Computed values

We ran r2SCAN meta-GGA on Ti3Nb2C3N2 (No. 160) and found that its average volume per atom is 10.3 Å^3/atom.
When Ga2SeS (No. 160) is calculated with r2SCAN meta-GGA, the average volume per atom is 24.1 Å^3/atom.
We ran r2SCAN meta-GGA on big-cube Zr2Ni and found that its average volume per atom is 18.9 Å^3/atom. Experimentally, Zr2Ni (I4/mcm) has a volume of 18.32 Å³/atom (diffraction).
When CoGaV3Se8 (No. 160) is calculated with r2SCAN meta-GGA, the average volume per atom is 20.5 Å^3/atom.
When Tl7Bi5 (Cm) is calculated with r²SCAN+rVV10, the average volume per atom is 31.2 Å^3/atom.
We ran r2SCAN meta-GGA on CsZnIn2P3 (No. 40) and found that its average volume per atom is 26.3 Å^3/atom.
When LiGaGeSe4 (No. 82) is calculated with r²SCAN+rVV10, the average volume per atom is 24.1 Å^3/atom.
We ran HSE06+D3 on SrCaIn4Sb2As2 (No. 11) and found that its average volume per atom is 27.4 Å^3/atom.
We ran r²SCAN+rVV10 on Th2Te3 (Pnma) and found that its average volume per atom is 31.8 Å^3/atom.
When Cu2AuNbTe4 (No. 111) is calculated with r²SCAN+rVV10, the average volume per atom is 27.0 Å^3/atom.
When Pt2Ag5H4 (No. 139) is calculated with r²SCAN+D4, the average volume per atom is 12.6 Å^3/atom.
We ran HSE06 hybrid DFT on Zn4H2SeBr4 (No. 36) and found that its average volume per atom is 27.9 Å^3/atom.
We ran optB86b-vdW on TiSiTe (No. 139) and found that its average volume per atom is 20.4 Å^3/atom.
We ran r²SCAN+rVV10 on CuGaGe2N4 (No. 82) and found that its average volume per atom is 11.0 Å^3/atom.
We ran r2SCAN meta-GGA on CaIrGa4 (No. 51) and found that its average volume per atom is 18.3 Å^3/atom.
When AlSb3 (No. 156) is calculated with r²SCAN+rVV10, the average volume per atom is 30.4 Å^3/atom.
When WO3 (P21) is calculated with r2SCAN meta-GGA, the average volume per atom is 13.5 Å^3/atom. In the lab, WO3 (P21/c) shows a volume of 13.24 Å³/atom (diffraction).
We ran r²SCAN+rVV10 on Cs2TlAs7 (P212121) and found that its average volume per atom is 33.8 Å^3/atom.
When GaAl2P3 (No. 160) is calculated with r²SCAN+rVV10, the average volume per atom is 20.3 Å^3/atom.
We ran r2SCAN meta-GGA on Ti2Nb2CN3 (No. 166) and found that its average volume per atom is 10.3 Å^3/atom.
We ran rev-vdW-DF2 on Ga2As2Te5 (P-3m1) and found that its average volume per atom is 29.4 Å^3/atom.
We ran r²SCAN+rVV10 on cesium oxide (Cs2O) (No. 224) and found that its average volume per atom is 43.0 Å^3/atom. When Cs2O (R-3m) is measured, the volume is 33.10 Å³/atom (diffraction).
When KTl3Cu4O4 (No. 5) is calculated with r²SCAN+U, the average volume per atom is 19.2 Å^3/atom.
We ran HSE06 hybrid DFT on Al2OSe2 (P-3m1) and found that its average volume per atom is 23.9 Å^3/atom.